DFT results

| Formula | Symmetry | Case | Functional | Remark | Result | expt. |
|---|---|---|---|---|---|---|
| Nb2Fe3Mo | R-3m | - | DFT (PBEsol) | - | B_0 258 GPa | - |
| Cu4FeSi2S7 | C2 | - | mBJ | not the ground state | calculated band gap 0.8 eV | - |
| Cs2AlGaC4O12 | P-1 | +1% uniaxial strain along [100] | hybrid DFT (HSE06) | - | calculated lowest direct band-gap energy E_dir 6.131 eV; 50th-percentile optical transition energy 14.78 eV | - |
| C16H8F6O6S2 | P-1 | at 1.5 GPa | HSE06+D3 | - | mean atomic volume 10 Å³ per atom | C16H8F6O6S2 (P-1) at ambient pressure: volume = 11.34 Å³/atom (100 K, diffraction) |
| Mn2CoPd9 | P4/mmm | - | PET-OMat-S (machine-learned potential) | - | mean atomic volume 15 Å³ per atom | - |
| Cu4Sc4Se7S | Imm2 | on the lattice of Cu4In4Se7S | DFT (PBEsol) | - | electron effective mass 0.42 m_0 | - |
| Sb2Ga2PAs3 | F-43m | - | DFT (PBEsol) | - | electronic DOS in a window of about ±0.4 eV centered on the Fermi energy 0.554 states/eV per atom | - |
| omega-phase Ti | - | +1% uniaxial strain along [0001], other dimensions held | HSE12s | - | Fermi-surface average of v_F 2.123 10⁵ m/s; E_strain 1.774 meV per atom; applied uniaxial stress (σ > 0 for tension) 3.206 GPa | - |